First-principles data

Task: estimate the PBEsol result for SnSiO4 in C2221.
Answer: V/N 16.1 Å³ per atom

As measured, Ti (P63/mmc) has a volume of 17.64 Å³/atom (diffraction).
Task: estimate the SevenNet-l3i5 (machine-learned potential) result for alpha-Ti in P63/mmc.
Answer: V/N 17.4 Å³ per atom

As measured, unstrained HfB2 (P6/mmm) has a volume of 9.90 Å³/atom (diffraction).
Task: estimate the PBE result for hexagonal HfB2 (uniaxial strain ∥ [0001]: -3%).
Answer: V/N 9.8 Å³ per atom

Task: estimate the rev-vdW-DF2 result for Ge4S2SeTe in Pm (+1% biaxial strain in the (001) plane).
Answer: V/N 24.0 Å³ per atom

Q: What does PBE give for KScSn2O6 in P4/mmm?
A: The V/N is 13.2 Å³ per atom.

Q: What does PBEsol give for BaLaCo2O6 in P4/mmm (biaxial ε_∥ = -2%, (001) plane)?
A: The V/N is 11.1 Å³ per atom.

Task: estimate the SevenNet-l3i5 (machine-learned potential) result for GeSiO4 in Cmmm (uniaxial strain ∥ [100]: -2.4%).
Answer: V/N 8.6 Å³ per atom

Q: What does GFN1-xTB (tight binding) give for WSe3 in P4/ncc (biaxial ε_∥ = -1.5%, (001) plane) (remark: doubtful: it relaxed to a cell whose proportions differ from the given one's by over 8%)?
A: The V/N is 26.3 Å³ per atom.

Task: estimate the Stillinger-Weber (force field) result for Zn2SeTe in R3m.
Answer: V/N 25.6 Å³ per atom

Q: What does LDA give for Mg5Se4Te in I-4m2?
A: The V/N is 27.0 Å³ per atom.

Task: estimate the PET-OMat-S (machine-learned potential) result for PbCdSSe in Pmm2.
Answer: V/N 27.7 Å³ per atom

Experiment gives LiCo6Ge6 (P6/mmm) a volume of 13.12 Å³/atom (diffraction).
Q: What does PBE give for LiCo6Ge6 in P6/mmm?
A: The V/N is 13.0 Å³ per atom.

Q: What does PBEsol give for CoMnCSe in Pmn21?
A: The V/N is 12.0 Å³ per atom.

Q: What does PBEsol give for VCrB7C in Pm (biaxial ε_∥ = +0.75%, (001) plane)?
A: The V/N is 7.4 Å³ per atom.

When unstrained GdScO3 (Pnma) is measured, the volume is 12.47 Å³/atom (diffraction).
Task: estimate the PBE result for perovskite GdScO3 (biaxial ε_∥ = +1%, (001) plane).
Answer: V/N 13.0 Å³ per atom

Q: What does PBEsol give for GeSi5N8 in R-3m (pressure: 12 GPa)?
A: The V/N is 8.3 Å³ per atom.

In the lab, PbS (Fm-3m) shows a volume of 26.06 Å³/atom (250 K, diffraction).
Q: What does LDA give for PbS in P63mc?
A: The V/N is 25.4 Å³ per atom.

Q: What does PBE give for Ti3NiSi4 in Pm?
A: The V/N is 14.2 Å³ per atom.

Task: estimate the PET-OMat-S+D3(BJ) (machine-learned potential) result for Ga5Al3Se8 in P3m1 (-1% biaxial strain in the (0001) plane).
Answer: V/N 24.1 Å³ per atom

Task: estimate the PBEsol result for MgZn3O4 in P3m1 (biaxial ε_∥ = -1.2%, (11-20) plane).
Answer: V/N 11.7 Å³ per atom

Q: What does r²SCAN+rVV10 give for Na2Mg3Te4 in P-43m?
A: The V/N is 33.3 Å³ per atom.

Task: estimate the r²SCAN result for MoZrS4 in Cmmm.
Answer: V/N 21.0 Å³ per atom

Q: What does PBEsol give for Ru4Ge3Sn in R3 (+1.6% biaxial strain in the (0001) plane)?
A: The V/N is 15.1 Å³ per atom.

Experiment gives unstrained Mn2AlB2 (Cmmm) a volume of 9.35 Å³/atom (diffraction).
Task: estimate the PBE result for Mn2AlB2 MAB phase (uniaxial strain ∥ [100]: -1.6%).
Answer: V/N 9.0 Å³ per atom